Calculated properties

Compound & Space group & Case & Method & Result & measured \\
\hline
monoclinic copper diphosphide & P2₁/c, monoclinic & (010) plane strained biaxially by +0.5% & PBE & unit-cell parameter a 5.833 Å; b-axis length 4.806 Å; lattice constant c 7.580 Å; density 4.247 g/cc; mean nearest-neighbor separation 2.232 Å; shortest Cu nearest-neighbour distance 2.268 Å & CuP2 (P21/c): a = 5.8, b = 4.806, c = 7.526 Å (X-ray diffraction, on the paper's own axes); unstrained CuP2 (CuP2 type, P21/c): density = 4.2 g/cm³ (298 K) \\
HfZr2TiO8 & Pm & +0.5% uniaxial strain along [001] & PBEsol & unit-cell parameter a 6.326 Å; b-axis length 3.940 Å; lattice constant c 9.510 Å; density 3.761 g/cc; mean nearest-neighbor separation 1.933 Å; shortest O nearest-neighbour distance 1.800 Å & - \\
WMo3S8 & P-6m2 & -1.6% biaxial strain in the (0001) plane & rVV10 & unit-cell parameter a 3.163 Å; lattice constant c 25.06 Å; density 5.568 g/cc; mean nearest-neighbor separation 2.425 Å; shortest S nearest-neighbour distance 2.424 Å; distance from sulfur to the furthest atom in its first coordination sphere 2.430 Å & - \\
trigonal ScGaN₂ & P3m1, trigonal & - & PBEsol & unit-cell parameter a 3.333 Å; lattice constant c 10.60 Å; density 4.648 g/cc; mean nearest-neighbor separation 1.994 Å; shortest N nearest-neighbour distance 1.945 Å; distance from nitrogen to the furthest atom in its first coordination sphere 2.123 Å & - \\
orthorhombic KTlMnO₂ & Ama2, orthorhombic & - & PBE+U & unit-cell parameter a 6.976 Å; b-axis length 11.31 Å; lattice constant c 10.02 Å & - \\
NbWS3Te & P3m1 & +3% biaxial strain in the (0001) plane & PBE+D3(BJ) & unit-cell parameter a 3.324 Å; lattice constant c 12.51 Å; density 6.943 g/cc; mean nearest-neighbor separation 2.498 Å; shortest Te nearest-neighbour distance 2.791 Å; distance from tellurium to the furthest atom in its first coordination sphere 2.791 Å & - \\
trigonal Ta₄CN & P312, trigonal & (112̄0) plane strained biaxially by +0.8% & PBEsol & unit-cell parameter a 5.338 Å; lattice constant c 9.903 Å; density 15.40 g/cc; mean nearest-neighbor separation 2.154 Å; shortest Ta nearest-neighbour distance 2.150 Å; distance from tantalum to the furthest atom in its first coordination sphere 2.176 Å & - \\
monoclinic Ga₂NP & Cm, monoclinic & +2% [100] uniaxial strain & PBEsol & unit-cell parameter a 18.55 Å; b-axis length 3.481 Å; lattice constant c 5.748 Å; density 4.950 g/cc; mean nearest-neighbor separation 2.064 Å; shortest P nearest-neighbour distance 2.280 Å & - \\